crystal; space group; system; functional; remark; result; lab value
AsMg2N3; Cmc21, #36; -; G0W0 with spin-orbit coupling; -; calculated energy gap 4.66 eV; -
cubic BaFeO3; -; -; r2SCAN meta-GGA; -; calculated energy gap 0.00 eV; -
AlBaGe; P-6m2, #187; -; r²SCAN, from the Fermi surface; -; average plasma frequency 3.45 eV; -
CaBiTaO5; P21/c; -; r²SCANh; -; "high-frequency dielectric constant 4.94; lowest zone-center optical phonon frequency -118 1/cm; max. Gamma-point phonon frequency (incl. LO/TO splitting) 865 1/cm"; -
Au4Si; I-42m; -; r2SCAN meta-GGA; -; "modulus of elasticity in shear 27 GPa; Young's modulus E 76 GPa"; -
S2SnTa; P63/mmc, #194; gap: HSE06, wavelength: 248, period: 100, width: 30, height: 200; Meep, on r²SCAN; a lower bound; ER of the wire-grid polarizer (WGP) at 248 nm 64.9 dB; -
AuPt6Sn; Fm-3m, #225; -; r2SCAN meta-GGA; -; "D_calc 19.20 g/cm^3; cohesive energy per atom 5.25 eV/atom; D(EF) 0.893 per eV per atom"; -
CuInMgTe3; I-42d, #122; -; r2SCAN meta-GGA; -; B0 45 GPa; -
lithium nickel phosphate (LiNiPO4); Cmcm, #63; -; r²SCAN+U; -; volume per atom 9.6 Å3/atom; LiNiPO4 (Pnma): volume = 9.81 Å³/atom (diffraction)
Ca2V2O7; P-1; -; r2SCAN meta-GGA; -; "BTE-calculated LTC along the a axis at room temperature using r2SCAN 2.78 W/m·K; κ_lat,b (300 K, BTE, r2SCAN) 2.29 W/m·K; phonon thermal conductivity along the c axis at room temperature from r2SCAN Boltzmann transport calculations 2.13 W/m·K; cutoff MFP giving half of the total lattice thermal conductivity at room temperature by the BTE with the r2SCAN meta-GGA 8.6 nm; Tr(κL)/3 of the isotopically pure material at room temperature (BTE, r2SCAN functional) 2.46 W/m·K; 4-phonon to total scattering rate ratio for heat-carrying modes (phonon BTE, r2SCAN, 300 K) 12.0 %"; -
AgN2P; I-42d, #122; -; full matrix elements in PBEsol, on HSE06's bands; -; hole mobility calculated with full matrix elements 51 cm²/Vs; -
Ca3Ge4Pd4; Immm, #71; -; r²SCAN, for the best-conducting or the mean polarisation; above a zero of ε1 at 1.81 eV that is too damped to count; lowest plasmon energy (best-conducting or mean polarization) 13.73 eV; -
NbTeSe; P3m1; -; vdW-DF3-opt2; -; volume per atom 24.3 Å3/atom; -
Mo2O11TeZn3; C2/m, #12; -; r²SCAN+U; -; "high-frequency dielectric constant 4.34; lowest zone-center optical phonon frequency 58 1/cm; max. Gamma-point phonon frequency (incl. LO/TO splitting) 975 1/cm; mean wavenumber of the polar vibrational modes 159 1/cm"; -
LaO3Sr2; Immm, #71; -; r2SCAN meta-GGA; -; net spin moment 0.00 μB per atom; -
Ag2HgS2Se2Sn; C2, #5; -; r2SCAN meta-GGA; -; volume per atom 26.3 Å3/atom; -
BaPtSrZn; R3m, #160; -; r2SCAN meta-GGA; -; "D_calc 5.69 g/cm^3; energy relative to competing phases -5 meV/atom; cohesive energy per atom 3.38 eV/atom; D(EF) 0.52 per eV per atom"; -
Si4SeS3; P-1; -; r²SCAN+rVV10; -; "D_calc 2.97 g/cm^3; energy relative to competing phases 444 meV/atom; cohesive energy per atom 3.97 eV/atom; D(EF) 0.03 per eV per atom"; -
Zr3N4; Pnma; -; HSE06 hybrid DFT; -; calculated energy gap 1.98 eV; band gap = 1.8 eV (optical absorption)
clinokurchatovite B2CaMgO5; -; -; Boltzmann equation in r²SCAN; -; "wave-like tunneling fraction of the lattice thermal conductivity at room temperature from the Boltzmann transport equation with r2SCAN 13.78 %; mean relative phonon linewidth at room temperature (BTE, r2SCAN) 1.43 %; orientationally averaged κ_lat at room temperature from r2SCAN 4.89 W/m·K"; -
Mg4Se3Te; R3m, #160; -; r2SCAN meta-GGA; -; formation enthalpy -1.35 eV/atom; -
B1 zirconium mononitride; -; -; r2SCAN meta-GGA; -; bulk resistivity at room temperature 14.4 uOhm cm; resistivity = 20 μΩ cm (ceramic)
Bi2O2S3Sr2; C2/m, #12; -; r2SCAN meta-GGA; -; highest principal lattice thermal conductivity (LTC) at room temperature from an r2SCAN phonon BTE calculation 2.83 W/m·K; -
Ag3Se4Te; Cmmm, #65; wavelength: 633, thickness: 10; DFT (PBEsol); -; "average C_abs/V of a small sphere in water (λ = 400–700 nm) 21.3 μm² per μm³; average C_abs/V of a small sphere in water (λ = 700–1350 nm) 3.4 μm² per μm³; average interband ε2 from 800 to 2500 nm 47.4"; -
HfPt6Y; P4/mmm, #123; -; the Boltzmann equation for a metal (r²SCAN, scaled by Ziman's formula, with PBEsol's spin-orbit correction); -; phonon contribution to the electrical resistivity at 77 K (Ziman formula) 3.48 uOhm cm; -
AsBi3Te6; R3m, #160; -; Boltzmann equation in r²SCAN+rVV10; relaxed again to a volume 8% larger than its try's; mean relative phonon linewidth at room temperature (BTE, r2SCAN) 24.11 %; -
Ge4Hf3Ni4; Immm, #71; -; r2SCAN meta-GGA; -; "modulus of elasticity in shear 96 GPa; Young's modulus E 244 GPa"; -
GeO4Ti; Cmmm, #65; temperature: 300, grain: 20; Boltzmann equation in PBEsol; -; "average lattice thermal conductivity at room temperature from the Boltzmann transport equation (PBEsol) 16.72 W/m·K; lowest directional κL at room temperature from the PBEsol phonon Boltzmann transport equation 10.82 W/m·K; κL,max/κL,min at room temperature from the PBEsol phonon BTE 2.28; phonon ⟨Γ/ω⟩ at room temperature (PBEsol, BTE) 2.64 %; fraction of lattice thermal conductivity due to wave-like tunneling at room temperature from the Boltzmann transport equation with PBEsol 3.04 %; average lattice thermal conductivity for a grain size of 20 nm at room temperature (BTE, PBEsol) 7.96 W/m·K"; -
As3Cs4; Cmcm, #63; -; r²SCAN+rVV10; -; volume per atom 39.9 Å3/atom; -
Ba6ZrO8; Fm-3m; -; HSE06 hybrid DFT; -; calculated minimum direct band gap 4.00 eV; -
Ca2HfO4; Pbca, #61; -; HSE06 hybrid DFT; -; calculated minimum direct band gap 6.16 eV; -
Ba3F16Mg4Sr; Cm, #8; temperature: 300; Boltzmann equation in the hybrid HSE06; -; mean frequency-normalised phonon linewidth at room temperature from HSE06 Boltzmann transport 11.90 %; -